Computed values

cubic TiBaO₃, Nb substituting for Ti, substitution level 1/8 by PW91 (remark: doubtful) -> net spin moment of the cell 0.319 μB, largest spin moment on one atom 0.077 μB
anatase TiO₂ (I4₁/amd), (1 0 0) surface, d_slab = 5.7 Å by GGA-PBEsol -> ionization potential 6.95 eV [expt.: TiO2 (anatase, I41/amd): ionisation energy = 7.3 eV (valence band maximum relative to vacuum)]
Au₃AsS₃ (R3c), Pb substituting for As, substitution level 1/4 by GGA-PBE -> calculated widest gap near the Fermi level 1.024 eV, calculated gap between filled and empty levels 0.000 eV
matlockite-type PbFBr, (1 0 0) surface, d_slab = 10.4 Å by PET-MAD-S 1.6 (machine-learned potential) -> surface energy 0.34 J/m2
Ru₅Si₃ (Pbam) by vdW-DF2 -> density of states within about 0.4 eV of the Fermi level 0.721 states/eV per atom
PbSbAsO6 (P312) by PBE0 (remark: doubtful: it includes the strain energy of another functional's geometry) -> energy of mixing from PbAs2O6 and PbSb2O6 in the P-31m structure 14.74 meV/atom
zinc-blende ZnS (F-43m), In substituting for Zn, 1 in 16 by r²SCAN -> net spin moment of the cell 0.925 μB, largest spin moment on one atom 0.249 μB
Ta3As2P (Imm2), (010) surface, 5.1 Å film by GGA-PBEsol -> work function 4.74 eV
BiSrBaCl (P4/mmm), (1 1 0) surface, d_slab = 9.9 Å by r²SCAN -> ionization potential 3.26 eV
low cristobalite (SiO₂), (0 0 1) surface, d_slab = 7.0 Å by GGA-PBEsol -> mean distance to the nearest neighbour 1.585 Å, distance between the film's outermost nuclei 6.109 Å, shortest distance between two atoms 1.524 Å
Mn2RuGe (Ama2) by GGA-PBEsol (remark: doubtful) -> calculated band gap 0.00 eV
PtSnSe₄ (C2/m), nanosheet, 3-layer stack by GGA-PBE -> calculated band gap 0.37 eV
In₈O₁₁N (P1), intermediate defect pair by r²SCAN+rVV10 (remark: doubtful: it includes the strain energy of another functional's geometry) -> interaction energy of the pair (negative for attraction) 0.199 eV
MoSSe (P63mc), sheet, 3 layers by r²SCAN (remark: doubtful) -> ionization potential 6.04 eV
Al₃Ga₂InN₆ (P3m1), neutral vacant Ga site (site 2 of 2), periodic cell with 36 atoms by GGA-PBEsol -> mean outward shift of the defect site's first shell of neighbours 0.228 Å, largest shift of a host atom 0.230 Å
3R graphite (C), nanosheet, 1-layer slab by r²SCAN+rVV10 (remark: doubtful) -> work function 4.28 eV [expt.: C (graphene): work function = 4.5 eV (monolayer, pristine, undoped)]
InGa3AlP4As (Cm) by PET-OMat-S+D3(BJ) (machine-learned potential) -> formation energy -0.36 eV/atom
ordered MgScIn₀.₅Ga₀.₅C₂ (I4̄2m) by GGA-PBEsol -> electron effective mass 0.23 m_e
zinc blende AlAs, (1 1 0) surface, d_slab = 10.1 Å by r²SCAN -> surface energy 0.87 J/m2
ε-GaSe, nanosheet, 1-layer slab by LDA -> ionization potential 6.08 eV [expt.: GaSe (P-6m2): ionisation energy = 5.4 eV (ultraviolet photoemission in ultrahigh vacuum)]
vacancy-ordered double perovskite Cs2SnCl6 (Fm-3m), (111) surface, 12.4 Å film by HSE06@PBE -> electron affinity 3.80 eV
FeCo2Pt (Pmmm), (110) surface, 8.4 Å film by GGA-PBEsol -> magnetic moment 1.64 μB/atom
Zr₄O₄TeS₃ (R3) by MACE-MPA-0 (machine-learned potential) -> transverse speed of sound in a polycrystal 2.696 km/s, elastic Debye temperature 356.0 K
Al5InGa2Se8, sheet by AM05 -> electron effective mass 0.53 m_e